DFT results

LDA predicts that MgW5Se8 (No. 216) has a volume of 20.7 Å³ per atom. rVV10 gives C4Cl6Ge2O4Ru (No. 14) (under 4 GPa pressure) a volume of 18.0 Å³ per atom. Experimentally, C4Cl6Ge2O4Ru (P21/c) at ambient pressure has a volume of 22.58 Å³/atom (diffraction). r2SCAN predicts that TaSiC2 (No. 156) (-0.8% biaxial strain parallel to (0001)) has a volume of 12.2 Å³ per atom. r2SCAN predicts that Pb2HgS2Te (No. 119) has a volume of 35.3 Å³ per atom.